First-principles data

BaSrSbI (R3m) was studied in PBEsol+D3(BJ), where its V/N equals 38.8 Å³ per atom. Within PBEsol, tetragonal Al$_3$Cu$_2$ (No. 139) is found to have a V/N of 13.7 Å³ per atom. Within HSE06+D3(BJ), C4F6 (R-3m) is found to have a V/N of 14.9 Å³ per atom. Within WC, B1 cadmium(II) selenide is found to have a V/N of 22.3 Å³ per atom. In experiments on CdSe (P63mc), the volume is 28.05 Å³/atom (diffraction). orthorhombic AlIn$_4$PAs$_4$ (No. 44) was studied in r2SCAN, where its V/N equals 26.7 Å³ per atom. InGa7Te2Se6 (P3m1) (at 4 GPa) was studied in PET-OMAD-S+D3(BJ) (machine-learned potential), where its V/N equals 22.6 Å³ per atom. Within r2SCAN, tetragonal CoRu$_3$WSi$_5$ (No. 99) ((001)-plane biaxial strain: -2.4%) is found to have a V/N of 12.0 Å³ per atom. Within optPBE-vdW, ZrSnS4 (Imm2) is found to have a V/N of 24.6 Å³ per atom. monoclinic C$_2$H$_6$Se$_6$ (No. 14) was studied in PET-OMAD-S+D3(BJ) (machine-learned potential), where its V/N equals 15.1 Å³ per atom. PdInF6 (P2/c) was studied in PBEsol, where its V/N equals 14.3 Å³ per atom. triclinic C$_{16}$H$_4$Cl$_4$N$_4$ (No. 2) (under 1 GPa) was studied in rVV10, where its V/N equals 11.7 Å³ per atom. In the lab, C16H4Cl4N4 (P-1) at ambient pressure shows a volume of 12.89 Å³/atom (296 K, diffraction). Mn2Ni2Au (P4/mbm) was studied in SevenNet-l3i5 (machine-learned potential) (remark: doubtful: it relaxed to a cell whose proportions differ from the given one's by over 8%), where its V/N equals 13.6 Å³ per atom. trigonal ZnSnHgSe$_3$ (No. 156) was studied in PBEsol, where its V/N equals 22.3 Å³ per atom. Within MACE-MPA-0 (machine-learned potential), Pb3CdS4 (Imma) is found to have a V/N of 25.9 Å³ per atom. Within r2SCAN, orthorhombic Ga$_3$Ru$_8$V$_4$Si (No. 47) (uniaxially strained by -2% along [010]) is found to have a V/N of 13.1 Å³ per atom. Within PBEsol, Ca8Pd6CuAg (Fmm2) (-3% biaxial strain in the (100) plane) is found to have a V/N of 22.5 Å³ per atom. tetragonal Al$_2$Au$_2$Ba (No. 129) (under 0.5 GPa) was studied in MS2, where its V/N equals 22.3 Å³ per atom. Gd2AgPtAl8Ge4 (C2/m) was studied in HSE06, where its V/N equals 19.9 Å³ per atom. Within r2SCAN, Mg2Mn2S3Se (R-3m) (remark: not the ground state) is found to have a V/N of 18.3 Å³ per atom. Within r2SCAN, rhombohedral AlGa$_6$As$_6$Sb (No. 160) ((11$\bar{2}$0)-plane biaxial strain: +3%) is found to have a V/N of 24.7 Å³ per atom. monoclinic SnCd$_2$Ag$_4$GeS$_8$ (No. 6) (under 1.5 GPa) was studied in PET-MAD-S 1.6 (machine-learned potential), where its V/N equals 23.1 Å³ per atom. Within PET-OMat-S (machine-learned potential), hexagonal Sn$_2$InPd$_3$ (No. 187) (under 4 GPa) is found to have a V/N of 20.2 Å³ per atom. BaP3 (P21/c) was studied in LDA, where its V/N equals 23.6 Å³ per atom. Ru4Pt3 (Imm2) was studied in PET-OMat-S (machine-learned potential), where its V/N equals 14.5 Å³ per atom.